Simulation summary

We ran HSEsol on PtTe in No. 166 and found that its volume is 22 Å³/atom. In experiments on it, the volume is 22.65 Å³/atom (diffraction).
We ran revPBE+D3 on kesterite CZGeS and found that its theoretical least direct gap is 0.79 eV. Experimentally, it has a band gap of 2.25 eV (single crystal, spectroscopic ellipsometry at room temperature).
When monoclinic potassium lutetium double tungstate is calculated with BLYP, the longitudinal speed of sound is 3.76 km/s, the transverse speed of sound is 1.69 km/s and the Debye temperature is 214 K. Measurements on it find a Debye temperature of 303 K (calorimetric, T^3 term of the low-temperature heat capacity).
When tetragonal zircon BiVO4 in I41/amd is calculated with HSE06+D3, the elastic constant C33 is 307 GPa, the elastic constant C44 is 39.7 GPa and the elastic constant C66 is 8.9 GPa.
We ran revPBE on xenotime holmium(III) phosphate and found that its highest phonon at Γ with LO-TO splitting is 1124 cm⁻¹.
We ran BLYP on andradite garnet Ca₃Fe₂Si₃O₁₂ and found that its theoretical band gap is 0.9 eV.
When InBr (indium monobromide) in No. 63 is calculated with rev-vdW-DF2, the theoretical band gap is 1.1 eV. As measured, it has a band gap of 2.13 eV (single crystal, 2 K, wavelength-modulated absorption).
We ran r2SCAN0 on Mo (molybdenum) in No. 229 and found that its magnetic moment is 0.0 μB/atom.
We ran GGA-PBEsol on CaB6 in Pm-3m and found that its isotropic shear modulus is 84.0 GPa, its isotropic Young's modulus is 213 GPa, its isotropic Poisson's ratio is 0.269, its elastic constant C11 is 444 GPa, its elastic constant C12 is 8.2 GPa and its elastic constant C13 is 8.2 GPa. When it is measured, the Young's modulus is 451.11 GPa (293 K).
We ran vdW-DF-cx on RbOs₂O₆ β-pyrochlore and found that its spin moment of Os is 0.00 μB.
We ran revTPSS on hexagonal close-packed zinc metal and found that its lattice constant a is 2.638 Å and its lattice constant c is 4.584 Å. In the lab, it shows a = 2.66, c = 4.94 Å (hexagonal).
When Cd₁₂Ge₁₇B₈O₅₈ in No. 81 is calculated with rVV10, the lattice constant a is 15.182 Å and the lattice constant c is 4.776 Å. Experimentally, it has a = 14.928, c = 4.697 Å (293 K, diffraction).
When 2H-molybdenum(IV) selenide is calculated with PBE+U, the lattice constant a is 3.322 Å and the lattice constant c is 15.052 Å. When it is measured, a = 3.287, c = 12.925 Å (drysdallite).
When tetragonal zinc(II) fluoride is calculated with HSEsol (remark: of the electrons alone, at long wavelengths), the refractive index is 1.53 and the birefringence is 0.0315. In the lab, it shows a refractive index of 1.497 (rutile, single crystal).
We ran GGA-PBE on NaGe₃P₃ in No. 26 and found that its theoretical band gap is 1.1 eV. As measured, NaGe3P3 (Pmc21) has an optical gap of 2.06 eV (at an unstated temperature, by diffuse reflectance).
When inverse spinel cobalt ferrite in No. 74 is calculated with RPBE, the bulk modulus is 158 GPa. Experiment gives CoFe2O4 (Fd-3m) a bulk modulus of 185.7 GPa.